## tetragonal LiGaH<sub>4</sub> (lithium gallium hydride) (space group I4<sub>1</sub>)
HSE06 results
theoretical band gap: 4.91 eV

## beta-Zr<sub>2</sub>N<sub>2</sub>S
r²SCAN results
theoretical band gap: 0.90 eV
expt.: Zr2N2S (P63/mmc): optical gap 2.9 eV (film, nanostructure, 99 nm, ellipsometry)

## tetragonal Ti<sub>2</sub>Rh (space group I4/mmm)
r²SCAN results
theoretical band gap: 0.00 eV
expt.: Ti2Rh (phase not stated): band gap 0 eV (a metal, no gap)

## tetragonal MgIn<sub>2</sub>Te<sub>4</sub> (magnesium indium telluride) (space group I-4)
HSE06 results
theoretical band gap: 2.03 eV

## alpha-lead orthovanadate
HSE06 results
theoretical band gap: 4.08 eV

## BaPbTi2O6 (space group Amm2)
HSE06 results
theoretical band gap: 3.69 eV

## PbUO4 (space group R-3m)
r²SCAN+rVV10 results
theoretical band gap: 1.90 eV

## CsAsO2 (space group I-4)
HSE06 results
theoretical band gap: 4.67 eV

## SrNi3S4 (space group I-42m)
GGA-PBEsol results
theoretical band gap: 0.00 eV

## trigonal Cu<sub>2</sub>CoAlO<sub>4</sub> (space group P-3m1)
HSE06 results
theoretical band gap: 2.71 eV

## Rb2CaS2 (space group Ibam)
HSE06 results
theoretical band gap: 3.51 eV

## monoclinic K<sub>2</sub>Si<sub>2</sub>O<sub>5</sub> (potassium disilicate) (space group Cc)
HSE06 results
theoretical band gap: 6.17 eV

## Li2C3O6(OH)2 (space group C2/m)
r²SCAN+D4 results
theoretical band gap: 3.93 eV

## orthorhombic K<sub>2</sub>SiP<sub>2</sub> (space group Ibam)
HSE06 with spin-orbit coupling results
theoretical band gap: 1.98 eV

## K2Li3LuO4 (space group P-1)
HSE06 results
theoretical band gap: 4.90 eV

## zinc-blende ZnS
DD-RSH-CAM with spin-orbit coupling results
theoretical band gap: 3.95 eV
expt.: band gap 3.68 eV (zinc blende, direct, bulk)